First-principles data

Ti3Mo2 intermetallic, (0001) thin film, film thickness ~9 Å, {111}-oriented with respect to the parent cubic axes, Mn in place of the outermost Ti by MS0 => work function 4.60 eV
NbSi7C8 (P-4m2, #115), Ge_Si center (site 3 of 3), 1 of 14 replaced by N12 => density of states within about 0.4 eV of the Fermi level 0.262 states/eV per atom
barium metaniobate (Pbam, #55) by SevenNet-0 (machine-learned potential) => shear modulus (Hill average) 48.03 GPa, Young's modulus (Hill average) 124.6 GPa, Poisson's ratio (Hill average) 0.297, longitudinal speed of sound in a polycrystal 5.605 km/s, transverse speed of sound in a polycrystal 3.010 km/s, elastic Debye temperature 409.5 K
thortveitite-type scandium digermanate, Sn_Ge center, 1 of 6 replaced by DD-r2SCANH => calculated widest gap near the Fermi level 7.302 eV, calculated gap between filled and empty levels 7.302 eV
6H-zinc monosulfide, Cd_Zn center (site 1 of 3), 1 of 24 replaced by r2SCAN+D3(BJ) => calculated widest gap near the Fermi level 2.700 eV, calculated gap between filled and empty levels 2.700 eV; vs measured: undoped ZnS (6H, P63mc): band gap 3.84 eV
Fe4PtNi3 intermetallic (R3m, #160), (11-20)-oriented surface, d_slab = 3.8 Å by EAM (force field) => surface energy 2.07 J/m2
Cu2ZnSnSe4 (I-42m), Si substituting for Cu, 25% Si by HSE06 hybrid DFT => calculated widest gap near the Fermi level 0.864 eV, calculated gap between filled and empty levels 0.000 eV; vs measured: undoped Cu2ZnSnSe4 (tetragonal (kesterite or stannite), I-4): band gap 0.93 eV (300 K, spectroscopic ellipsometry)
MgZn2Se3 (magnesium zinc selenide) (P3m1, #156) by r2SCAN meta-GGA => lattice constant a 4.065 Å, lattice constant c 9.998 Å, density 4.549 g/cm³, mean distance to the nearest neighbour 2.469 Å, mean distance from Zn to its 4 nearest neighbours 2.472 Å
Fe2PtNi4 intermetallic (Cm, #8) by DFT (PBEsol) => lowest optical phonon at the zone centre (negative if imaginary) 103.6 cm⁻¹
MnCoO4 (manganese cobalt oxide) (C2/m, #12) by HISS => largest spin moment on one atom 2.829 μB
RuCu8Al3 intermetallic (P3m1, #156), neutral Ru_Cu center (site 1 of 8), 36-atom cell, μ_i = μ_i(pure element) by PET-MAD-S 1.6 (machine-learned potential) => defect formation energy 0.32 eV
Y2Pd3RhGe4 (yttrium palladium rhodium germanide) (C222, #21) by r2SCAN meta-GGA => density of states within about 0.4 eV of the Fermi level 0.478 states/eV per atom
PbClI(1 0 0) surface (P4/nmm, #129), d_slab = 9.5 Å by r2SCAN+rVV10 => calculated band gap 3.01 eV
Sc4RhAu2Ag intermetallic (R-3m, #166), (10-10)-oriented surface, d_slab = 5.4 Å by HSE06 hybrid DFT => density of states within about 0.2 eV of the Fermi level 0.561 states/eV per atom
ordered Hf0.25Zr0.5Ti0.25S2 (Pm, #6), ultrathin sheet, 2 layers thick by HISS => electron affinity 5.34 eV
rock-salt InSe (Fm-3m), Be substituting for In, 1 in 16 by SCAN+rVV10 => density of states within about 0.4 eV of the Fermi level 0.383 states/eV per atom
Fr2KNiF6 (francium potassium nickel fluoride) (I4/mmm, #139), neutral H_i center, 30-atom simulation cell by DFT (PBEsol) (remark: doubtful: the moment doesn't fit the electron count, so bands are partly filled on this k-mesh) => net spin moment of the cell 4.306 μB, largest spin moment on one atom 1.728 μB
MgMoPt6 (P4/mmm), neutral Mg-on-Pt antisite (next to 4 Mo and 8 Pt), 32-atom cell by HSE12s => density of states within about 0.4 eV of the Fermi level 0.410 states/eV per atom
Sb2CrS6 (C2/m, #12) by rVV10 => net moment 0.25 μB/atom
BaPdSn (P213) by r2SCAN meta-GGA => volume 30.6 Å³/atom
1T-palladium disulfide by rVV10 => density of states within about 0.4 eV of the Fermi level 0.350 states/eV per atom
gallium orthotantalate(0 1 0) surface (Pbcn, #60), d_slab = 17.4 Å by DFT (PBEsol) => ionization energy 7.02 eV
PdAl3 (Pnma), (100) surface, 13.4 Å film by r2SCAN meta-GGA (remark: doubtful) => density of states within about 0.2 eV of the Fermi level 0.321 states/eV per atom
Sb2Se2Te (R3m, #160), As_Se center (6-fold site), 1 of 14 replaced by HSE06+D3(BJ) => calculated widest gap near the Fermi level 0.530 eV, calculated gap between filled and empty levels 0.000 eV
Sr2ScSbO6 (P21/c, #14) by HSE06 hybrid DFT => calculated band gap 5.78 eV
Sr3MgIn2 intermetallic (P4/mmm, #123), (1 1 0)-oriented surface, d_slab = 11.5 Å by r2SCAN+SOC (remark: doubtful) => density of states within about 0.2 eV of the Fermi level 0.732 states/eV per atom
fluorite-type nickel disilicide(3 1 1) surface, d_slab = 9.8 Å by optPBE-vdW => density of states within about 0.2 eV of the Fermi level 0.292 states/eV per atom
CaNi4O8 (calcium nickel oxide) (R-3m, #166), F_O center (site 1 of 2), 1 of 16 replaced by PBEsol+DMFT => largest lasting moment of a d shell in the paramagnet 1.769 μB, largest instantaneous moment of a d shell 1.838 μB
perovskite ScVO3(0 0 1) surface, d_slab = 7.5 Å by r2SCAN meta-GGA => surface energy 1.66 J/m2
As2SSe2 (R-3m), sheet, 1 layer by TM => ionization energy 5.22 eV
Fr3Ag3Sb2 (francium silver antimonide) (R-3m, #166), Hg_Ag center, 1 of 12 replaced by MS-B86bl (remark: doubtful: it includes the strain energy of another functional's geometry) => substitution energy 0.50 eV
La2Ir2Pt2P3 (I-4m2), (100) surface, 4.1 Å film by r2SCAN+SOC (remark: doubtful: it includes the strain energy of another functional's geometry) => surface energy 1.50 J/m2